First-principles data

[PET-OMAD-S (machine-learned potential)] Ge6S3Se2Te (Cm) (remark: without LO-TO splitting): highest optical phonon frequency at Γ = 268 cm^-1
[rVV10] C12H4Br4O2 (P21/c), P = 6 GPa (remark: without LO-TO splitting): highest optical phonon frequency at Γ = 3155 cm^-1
[PET-OMat-S (machine-learned potential)] CdZn4S2Se3 (Imm2) (remark: without LO-TO splitting): highest optical phonon frequency at Γ = 297 cm^-1
[PET-OMat-S+D3(BJ) (machine-learned potential)] Ca2CrO3I (P4/nmm) (remark: without LO-TO splitting): highest optical phonon frequency at Γ = 694 cm^-1
[MACE-MPA-0 (machine-learned potential)] Y2Ni3RhB4C2 (C222) (remark: without LO-TO splitting): highest optical phonon frequency at Γ = 1218 cm^-1
[MACE-MPA-0 (machine-learned potential)] Gd6As2P3Te (C2/m) (remark: without LO-TO splitting): highest optical phonon frequency at Γ = 263 cm^-1
[MACE-MPA-0 (machine-learned potential)] CaBi2HfO6 (R3) (remark: without LO-TO splitting): highest optical phonon frequency at Γ = 617 cm^-1
[SG4] orthorhombic perovskite MgGeO3 (remark: without LO-TO splitting): highest optical phonon frequency at Γ = 739 cm^-1 [lab value: MgGeO3 (R-3): highest zone-centre phonon 719 cm⁻¹ (powder, 293 K, Raman spectroscopy)]
[SevenNet-l3i5 (machine-learned potential)] Pb3CdTe4 (P-43m) (remark: without LO-TO splitting): highest optical phonon frequency at Γ = 108 cm^-1
[MACE-MPA-0 (machine-learned potential)] Hf7TiC2N2 (Pmm2) (remark: without LO-TO splitting): highest optical phonon frequency at Γ = 548 cm^-1
[PET-OMat-S (machine-learned potential)] Zn2CrAl3O8 (R-3m) (remark: without LO-TO splitting): highest optical phonon frequency at Γ = 710 cm^-1
[MACE-MPA-0 (machine-learned potential)] RhCu5Ir3 (Imm2) (remark: without LO-TO splitting): highest optical phonon frequency at Γ = 199 cm^-1